{"formula": "Co-Cu-Ir-Al compound Co8CuIrAl10", "sg": "P2/m, #10", "xc": "MS1", "density of states within about 0.4 eV of the Fermi level [states/eV per atom]": 0.379}
{"formula": "niobium aluminum carbide NbAlC", "sg": "P4/nmm, #129", "case": "Va_Al× center, cell size N_atoms = 48", "xc": "optB88-vdW", "density of states within about 0.4 eV of the Fermi level [states/eV per atom]": 0.444}
{"formula": "magnesium manganese indium selenide MgMnIn4Se8", "sg": "R3m, #160", "case": "P_Se center (next to 4 In), substitution level 1/16", "xc": "optB88-vdW", "remark": "not the ground state", "density of states within about 0.4 eV of the Fermi level [states/eV per atom]": 0.168, "spin polarisation near the Fermi level [%]": 78.89, "net spin moment of the cell [μB]": 8.962, "largest spin moment on one atom [μB]": 4.014}
{"formula": "Zr4Ta2SiC4", "sg": "C2/m, #12", "xc": "SCAN", "density of states within about 0.4 eV of the Fermi level [states/eV per atom]": 0.316}
{"formula": "niobium zinc silicide Nb4ZnSi", "sg": "P4/mcc, #124", "case": "Ge_Si center, substitution level 1/4", "xc": "DFT-PBEsol", "density of states within about 0.4 eV of the Fermi level [states/eV per atom]": 0.708}
{"formula": "BaAg2GaSn", "sg": "P4/nmm", "xc": "mBEEF", "density of states within about 0.4 eV of the Fermi level [states/eV per atom]": 0.450}
{"formula": "strontium magnesium indium germanide SrMg2InGe", "sg": "I4mm, #107", "xc": "hybrid DFT (HSE06)", "density of states within about 0.4 eV of the Fermi level [states/eV per atom]": 0.225}
{"formula": "Pt3TeSSe4", "sg": "P3m1, #156", "case": "Bi_Se center (site 4 of 4), substitution level 1/16", "xc": "r2SCAN+D3(BJ)", "density of states within about 0.4 eV of the Fermi level [states/eV per atom]": 0.255}
{"formula": "orthorhombic SrCuO2", "case": "Re_Cu center, substitution level 1/8", "xc": "DFT-PBEsol", "density of states within about 0.4 eV of the Fermi level [states/eV per atom]": 0.232, "spin polarisation near the Fermi level [%]": 23.24, "net spin moment of the cell [μB]": 1.691, "largest spin moment on one atom [μB]": 0.476}
{"formula": "Sn8Si7C", "sg": "P1", "case": "neutral Sn vacancy (site 2 of 8), 32-atom cell", "xc": "rSCAN", "density of states within about 0.4 eV of the Fermi level [states/eV per atom]": 0.230}
{"formula": "Sc3Zr3MnSb2", "sg": "P-62m", "xc": "TM", "density of states within about 0.4 eV of the Fermi level [states/eV per atom]": 0.983, "spin polarisation near the Fermi level [%]": 21.48, "largest spin moment on one atom [μB]": 2.136}
{"formula": "hafnium zirconium vanadium nitride Hf2Zr2VN5", "sg": "R-3m, #166", "case": "B_N center (next to 3 Hf and 3 Zr), substitution level 1/20", "xc": "DFT-PBEsol", "remark": "doubtful: the cells may differ in a second way, such as a distortion that only some of them made, so their differences needn't come from the stated change", "density of states within about 0.4 eV of the Fermi level [states/eV per atom]": 0.363}
{"formula": "palladium selenide Pd3Se4", "sg": "I4_1/amd, #141", "xc": "r2SCAN+SOC", "density of states within about 0.4 eV of the Fermi level [states/eV per atom]": 0.493}
{"formula": "yttrium rhodium gallium germanide Y2Rh3GaGe4", "sg": "P-4m2, #115", "case": "Ga_Rh× center (5-fold site), cell size N_atoms = 30", "xc": "DFT-PBEsol", "density of states within about 0.4 eV of the Fermi level [states/eV per atom]": 0.404}
{"formula": "zirconium titanium vanadium nitride ZrTiV2N4", "sg": "R3m, #160", "case": "Ni_V center (site 1 of 4), 8.33% Ni doping", "xc": "DFT (r2SCAN)", "remark": "doubtful: the cells may differ in a second way, such as a distortion that only some of them made, so their differences needn't come from the stated change", "density of states within about 0.4 eV of the Fermi level [states/eV per atom]": 0.525}
{"formula": "Mn2AlB2 MAB phase", "sg": "Cmmm", "xc": "optB88-vdW", "density of states within about 0.4 eV of the Fermi level [states/eV per atom]": 0.583, "spin polarisation near the Fermi level [%]": 12.44, "largest spin moment on one atom [μB]": 0.324, "experiment": "ordered moment = 0.71 μB (for Mn, at 1.6 K, by neutron diffraction)"}
{"formula": "VMoPt12Pd2", "sg": "I4/mmm", "xc": "LAK", "density of states within about 0.4 eV of the Fermi level [states/eV per atom]": 0.998}
{"formula": "Pd2SbTe3", "sg": "P-3, #147", "case": "Pd_Sb× center, cell size N_atoms = 36", "xc": "DFT-PBEsol", "density of states within about 0.4 eV of the Fermi level [states/eV per atom]": 0.435}
{"formula": "silver bismuth telluride Ag5BiTe6", "sg": "C2/m, #12", "case": "Va_Te× center (site 2 of 2), cell size N_atoms = 36", "xc": "TM", "remark": "doubtful: the cells may differ in a second way, such as a distortion that only some of them made, so their differences needn't come from the stated change", "density of states within about 0.4 eV of the Fermi level [states/eV per atom]": 0.488}
{"formula": "Ir-Cu-Zn compound IrCuZn6", "sg": "Pmm2, #25", "case": "Ni_Cu center, substitution level 1/4", "xc": "HSE12", "density of states within about 0.4 eV of the Fermi level [states/eV per atom]": 0.218}
{"formula": "Sr-Au-In compound Sr2AuIn3", "sg": "Cm, #8", "case": "Cd_In center (site 3 of 3), substitution level 1/12", "xc": "optB88-vdW", "density of states within about 0.4 eV of the Fermi level [states/eV per atom]": 0.471}
{"formula": "Hf4C3S", "sg": "R-3m, #166", "case": "O_i× center, cell size N_atoms = 32", "xc": "HSE12s", "density of states within about 0.4 eV of the Fermi level [states/eV per atom]": 0.154}
{"formula": "Ta5B2Ge", "sg": "Fmmm, #69", "xc": "HISS", "density of states within about 0.4 eV of the Fermi level [states/eV per atom]": 0.231}
{"formula": "gamma-Cu9Al4", "case": "Va_Al× center (11-fold site), cell size N_atoms = 52", "xc": "hybrid DFT (HSE06)", "density of states within about 0.4 eV of the Fermi level [states/eV per atom]": 0.188}
{"formula": "Zr8In2C3N3", "sg": "P-3m1, #164", "case": "W_Zr center (next to 6 C), substitution level 1/24", "xc": "DFT (r2SCAN)", "density of states within about 0.4 eV of the Fermi level [states/eV per atom]": 0.285}
{"formula": "ditantalum silicide", "sg": "I4/mcm, #140", "case": "Pd_Si center, substitution level 1/8", "xc": "hybrid DFT (HSE06)", "density of states within about 0.4 eV of the Fermi level [states/eV per atom]": 0.440}
{"formula": "purple gold (AuAl2)", "xc": "BEEF-vdW", "density of states within about 0.4 eV of the Fermi level [states/eV per atom]": 0.288}
{"formula": "BaIrNiSi2", "sg": "I-4m2", "case": "Ag substituting for Ir, 1 in 5", "xc": "HISS", "density of states within about 0.4 eV of the Fermi level [states/eV per atom]": 0.380}
{"formula": "ScAlGe", "sg": "P4/nmm", "case": "neutral Sc interstitial, 24-atom cell", "xc": "r2SCAN+SOC", "density of states within about 0.4 eV of the Fermi level [states/eV per atom]": 0.498}
{"formula": "Pt3CuAl6", "sg": "P3m1", "xc": "DFT-PBEsol", "density of states within about 0.4 eV of the Fermi level [states/eV per atom]": 0.185}
{"formula": "LaMn2BSi2", "sg": "P4/mmm, #123", "case": "Ga_B center, substitution level 1/4", "xc": "DFT (LDA)", "density of states within about 0.4 eV of the Fermi level [states/eV per atom]": 0.783, "spin polarisation near the Fermi level [%]": -8.90}
{"formula": "Cr3Si-type Ta3Pt", "xc": "DFT-PBEsol", "density of states within about 0.4 eV of the Fermi level [states/eV per atom]": 0.996}